DFT results

PBE gives NaAgH2O2 [P21212, #18] ([100] axis strained by +3%, remaining dimensions unchanged) (remark: doubtful: the k-points may have missed a band edge, or a crossing of bands) a hole mass (harmonic mean over directions) of 1.656 m_e.
LDA predicts that MgCdZn4O6 [P3m1, #156] ([1-100] axis strained by +1.5%, remaining dimensions unchanged) (remark: doubtful: the gap is so narrow that the bands may be inverted) has a hole mass (harmonic mean over directions) of 0.483 m_e.
PBE gives TiSiC2 [P63mc, #186] a hole mass (harmonic mean over directions) of 0.554 m_e.
revTPSS gives LiBiO3 [R-3c] (remark: doubtful) a hole mass (harmonic mean over directions) of 2.712 m_e.
PBE+D3(BJ) predicts that InAlN2 [P3m1, #156] (under uniaxial strain of +3% in the [0001] direction) has a hole mass (harmonic mean over directions) of 0.300 m_e, an energy relative to the unstrained cell of 9.321 meV/atom and a uniaxial stress, positive in tension of 7.986 GPa.
LDA predicts that Sc2BiAlO6 [R3] has a hole mass (harmonic mean over directions) of 3.282 m_e.
PBEsol predicts that cubic perovskite PbSnO3 [Pm-3m, #221] (under 9 GPa) (remark: doubtful) has a hole mass (harmonic mean over directions) of 1.413 m_e.
PBE+D3(BJ) predicts that InGaSe2 [R3m, #160] has a hole mass (harmonic mean over directions) of 0.129 m_e.
PBE predicts that RbReO4 [I41/a, #88] (remark: doubtful) has a hole mass (harmonic mean over directions) of 7.668 m_e.
r2SCAN gives NaLaHfSnO6 [I-4, #82] (under uniaxial strain of +0.8% in the [110] direction) (remark: doubtful) a hole mass (harmonic mean over directions) of 1.863 m_e.
SCAN predicts that hexagonal BN (remark: doubtful) has a hole mass (harmonic mean over directions) of 0.963 m_e.
PBE gives Ga5PAs4 [I-4, #82] a hole mass (harmonic mean over directions) of 0.136 m_e.
GFN1-xTB (tight binding) predicts that SnSi4Ge5 [Cm, #8] (under uniaxial strain of +2.4% in the [001] direction) (remark: doubtful: the gap is so narrow that the bands may be inverted) has a hole mass (harmonic mean over directions) of 0.160 m_e.
PBEsol predicts that BaB2S4 [Cc, #9] (ε_biax = +2.4% in the (100) plane, all other strains zero) has a hole mass (harmonic mean over directions) of 1.943 m_e, an energy relative to the unstrained cell of 6.903 meV/atom and a mean in-plane stress, positive in tension of 2.265 GPa.
PBE gives AlPO4 tridymite [P63mc, #186] (+1.2% isotropic strain within the (0001) plane) (remark: doubtful) a hole mass (harmonic mean over directions) of 1.820 m_e.
LDA gives ZrGeO4 [Cmmm, #65] a hole mass (harmonic mean over directions) of 1.727 m_e.
PBEsol gives LiMnO2 [Fddd, #70] (ε_biax = -2.25% in the (001) plane, all other strains zero) a hole mass (harmonic mean over directions) of 2.063 m_e, a largest spin moment on one atom of 3.387 μB, an energy relative to the unstrained cell of 12.11 meV/atom and a mean in-plane stress, positive in tension of -9.514 GPa. In experiments on unstrained LiMnO2 (Pmmn), the ordered moment is 3.69 μB (for Mn, 11 K, neutron powder diffraction).
PBEsol predicts that K2NaGaP2 [Ibam, #72] (under uniaxial strain of +3% in the [010] direction) (remark: doubtful) has a hole mass (harmonic mean over directions) of 0.477 m_e.
r2SCAN+D3(BJ)-ATM gives TiPtS2Se2 [P2/m] a hole mass (harmonic mean over directions) of 0.474 m_e.
rev-vdW-DF2 predicts that B2NP [P-6m2, #187] (under 1.5 GPa) has a hole mass (harmonic mean over directions) of 0.110 m_e.
PBE+D3(BJ) gives Nb2O5 [P21/m, #11] (under uniaxial strain of +1.2% in the [100] direction) (remark: doubtful) a hole mass (harmonic mean over directions) of 2.811 m_e.
PBEsol predicts that CdPbTe2 [P-4m2] has a hole mass (harmonic mean over directions) of 0.508 m_e.
PBEsol gives Ag3VO4 [P-1, #2] (+3% isotropic strain within the (001) plane) (remark: doubtful: it relaxed to a cell whose proportions differ from the given one's by over 8%) a hole mass (harmonic mean over directions) of 1.131 m_e, an energy relative to the unstrained cell of 3.499 meV/atom and a mean in-plane stress, positive in tension of 1.498 GPa.
SCAN gives SnGeO4 [P2/c, #13] (+2% isotropic strain within the (001) plane) (remark: doubtful) a hole mass (harmonic mean over directions) of 3.106 m_e.